Simulation summary

DFT (LDA) gives BiAsS₄ in I-4, no. 82 a computed minimum vertical band gap of 0.939 eV.
SCAN predicts that BaPbAl4Se4Te4 in C222 has a directionally averaged hole effective mass (harmonic mean) of 0.511 m₀ and a 50th-percentile optical transition energy of 4.895 eV.
rev-vdW-DF2 predicts that ordered HgS₀.₅Te₀.₅ in R3m, no. 160 (remark: without LO-TO splitting) has a top zone-centre optical mode of 227 cm⁻¹.
DFT-HSE06 gives Y3As2Bi in P-3m1 (P3m1 order with 17% unlike pairs) (remark: doubtful: it includes the strain energy of another functional's geometry) a formation energy of -1.58 eV atom⁻¹.
DFT-PBEsol gives Mn₂CoAl₃ in P4/mmm, no. 123 (remark: without LO-TO splitting) a top zone-centre optical mode of 377 cm⁻¹.
M06-SX predicts that naquite (iron monosilicide) has a computed minimum vertical band gap of 2.073 eV. As measured, FeSi (P213) has a smallest direct gap of 0.07 eV (cubic FeSi (B20), single crystal, 7 K, spectroscopic ellipsometry).
DFT-PBEsol predicts that Sc₅GaN₆ in C2/m, no. 12 ((001)-plane biaxial strain: +1%) has a mean atomic volume of 11.1 Å³/atom.
r²SCAN+D3(BJ)-ATM+SOC predicts that In4BiS3 in I4/mmm (at 1.5 GPa) has a mean density of states in a window of roughly ±0.2 eV centred on E_F of 0.349 states/eV per atom.
PET-OMat-S (machine-learned potential) predicts that Hf₇AlC₂N₂ in Pmm2, no. 25 (at p = 16 GPa) has a mean atomic volume of 14.3 Å³/atom.
PET-OMAD-S (machine-learned potential) gives TiSiSe in P4/nmm, no. 129 a single-crystal elastic constant C44 of 86.16 GPa, a Poisson's ratio from the Hill-averaged bulk and shear moduli of 0.227, an isotropic aggregate V_P of 6.375 km s⁻¹, a S-wave velocity of the polycrystalline material of 3.791 km s⁻¹ and an elastic Debye temperature θ_D of 498.9 K.
DFT-PBEsol predicts that CoOF in P41212 (spins parallel) has a computed bandgap energy of 0.00 eV.
MS2 gives C₁₂H₁₀Cl₂CdN₂O₄ in P-1, no. 2 (remark: doubtful: it includes the strain energy of another functional's geometry) a formation energy of -0.41 eV atom⁻¹.
DFT-HSE06 predicts that Ba₂LaRhO₆ in C2/m, no. 12 has a magnetization M of 0.20 Bohr magnetons per atom.
DFT (LDA) gives CaMnSb₂ in P4/nmm, no. 129 ((001)-plane biaxial strain: +3%) a magnetization M of 0.00 Bohr magnetons per atom.
DFT-PBEsol gives Mg₃ErTe₄ in Cmmm, no. 65 a mean atomic volume of 27.2 Å³/atom.
DFT-PBEsol gives ScAgCr₂O₈ in I-4m2, no. 119 a computed bandgap energy of 0.59 eV.
rev-vdW-DF2 predicts that MgCrMn₂B₄ in Pmmm, no. 47 has a computed bandgap energy of 0.00 eV.
DFT-r2SCAN predicts that Hf4GaGeC2 in P-6m2 has a mean atomic volume of 15.9 Å³/atom.
BEEF-vdW gives CB₄Cl₆O in R3m, no. 160 (remark: doubtful) a directionally averaged hole effective mass (harmonic mean) of 4.398 m₀.
r²SCAN+rVV10 gives Al₃B₅N₅P₃ in P3m1, no. 156 a formation energy of -0.33 eV atom⁻¹.
DFT-PBEsol gives TiWNi₂Si₄ in P2/m, no. 10 a mean density of states in a window of roughly ±0.2 eV centred on E_F of 0.452 states/eV per atom.
DFT-r2SCAN predicts that Ni₄Cu₅Sn₃ in P3m1, no. 156 (constrained to the Ni₄Cu₅Al₃ lattice) has a mean density of states in a window of roughly ±0.4 eV centred on E_F of 0.369 states/eV per atom.
DFT-PBEsol predicts that Cu2GaAlSe4 in Aem2 (+3.6% biaxial strain in the (001) plane) has a mean atomic volume of 22.2 Å³/atom.
GFN1-xTB (tight binding) gives Sn₄SiCGe₄ in P1, no. 1 (at p = 1 GPa) a mean atomic volume of 22.8 Å³/atom.